First-principles data

WC gives CoFe (Cmmm) a net moment of 2.13 μB/atom. As measured, CoFe (ordered CsCl type, Pm-3m) has a saturation moment per atom of 2.5 μB (298 K, atomically ordered, approximate value).
GFN1-xTB (tight binding) predicts that ordered In$_{0.5}$Ga$_{0.5}$N (Ima2) has a volume of 14.9 Å³/atom.
HSE06@PBE predicts that Na$_7$LiB$_4$O$_{10}$ (P1) (-2% equibiaxial strain in (001)) has a calculated band gap of 5.44 eV.
PBE+D3(BJ) predicts that W3ReS8 (Pmm2) (-1.2% uniaxial strain along [001]) has a lattice constant a of 3.153 Å, a lattice constant b of 12.12 Å, a lattice constant c of 5.393 Å, a density of 8.008 g/cm³, a mean distance to the nearest neighbour of 2.393 Å and a shortest distance from S to its first shell of neighbours of 2.369 Å.
GLLB-SC predicts that 2H-ScCuO$_2$ (+1.6% equibiaxial strain in (0001)) has a calculated smallest direct gap of 4.713 eV. In experiments on unstrained ScCuO2 (3-layer polytype, R-3m), the optical gap is 3.88 eV (powder, UV-vis absorption spectra).
revPBE gives SnSi2Ge3 (Cm) (Cm order) an energy relative to the Imm2 order of 14.83 meV/atom.
DFT-PBE gives ordered Mg$_{0.5}$Zn$_{0.5}$O (P3m1) (+1% equibiaxial strain in (0001)) a volume of 12.4 Å³/atom.
GFN1-xTB (tight binding) gives GeSi$_2$N$_4$ (R3m) (+3.6% (11-20) biaxial strain, out-of-plane dimension fixed) a calculated smallest direct gap of 2.020 eV.